DFT results

trigonal CaMgVI₆ [P312], (0001) plane strained biaxially by +2%, remaining dimensions unchanged / rVV10 / lowest optical phonon at the zone centre (negative if imaginary) 42.30 cm⁻¹
orthorhombic Rb₃CuI₂ [Immm], constrained to the Rb₃AuI₂ lattice / HSE06 / lowest optical phonon at the zone centre (negative if imaginary) 36.47 cm⁻¹
tetragonal BiSbOS₂ [P4/nmm], biaxially strained by +3% in the (001) plane / HSE06+D3(BJ) / calculated smallest direct gap 0.693 eV
tetragonal Zr₄Ta₄AgAu₃ [I4mm] / EAM (force field) (remark: doubtful: it relaxed to a cell whose proportions differ from the given one's by over 8%) / bulk modulus 140 GPa
rhombohedral K₂PbSe₂O₈ [R-3m] / GLLB-SC / calculated band gap 6.2 eV
tetragonal PbSn₄SeTe₄ [I4mm], biaxially strained by +1% in the (100) plane / r2SCAN / calculated smallest direct gap 0.405 eV
rhombohedral MgGeN₂ (magnesium germanium nitride) [R-3m], -1% uniaxial deformation along [11-20] / HSE06@PBE / calculated smallest direct gap 4.156 eV [experiment: MgGeN2 (Pna21): band gap = 4.28 eV (film, optical transmittance)]
tetragonal Ta₂Zr₂Ru [I4/mmm] / r2SCAN (remark: doubtful: it relaxed to a cell whose proportions differ from the given one's by over 8%) / lowest optical phonon at the zone centre (negative if imaginary) 74.41 cm⁻¹
Ti2SiGeO8 [I-4m2] / PBEsol / volume 10 Å³ per atom
tetragonal BaEu₄Cd [P4/mmm], constrained to the BaEu₄Y lattice / r2SCAN (remark: doubtful: it relaxed to a cell whose proportions differ from the given one's by over 8%) / density of states within about 0.2 eV of the Fermi level 1.423 states/eV per atom / spin polarisation near the Fermi level 47.14 % / largest spin moment on one atom 7.484 μB
rhombohedral InGa₃Te₂Se₂ [R3m] / LDA / lowest optical phonon at the zone centre (negative if imaginary) 21.51 cm⁻¹
ZnSnP2 [P-4m2], +1.6% biaxial strain in the (001) plane / r2SCAN / volume 23 Å³ per atom
orthorhombic Hf₂TiRu₃Fe₃Si₃ [Imm2] / SevenNet-0 (machine-learned potential) / volume 13 Å³ per atom
tetragonal Al₄P₂AsSb [I-4] / r2SCAN / elastic constant C13 56.61 GPa / elastic constant C33 116.6 GPa / elastic constant C44 57.62 GPa / Poisson's ratio (Hill average) 0.257 / Vickers hardness (empirical estimate) 6.735 GPa / longitudinal speed of sound in a polycrystal 6.427 km/s
trigonal Cd₄Zn₄S₅Se₃ [P3m1] / PBEsol / elastic constant C13 43.22 GPa / elastic constant C33 118.7 GPa / elastic constant C44 17.18 GPa / Poisson's ratio (Hill average) 0.347 / longitudinal speed of sound in a polycrystal 4.273 km/s / transverse speed of sound in a polycrystal 2.070 km/s
Hg2SnSiAs4 [I-42m] / r²SCAN+SOC / volume 26 Å³ per atom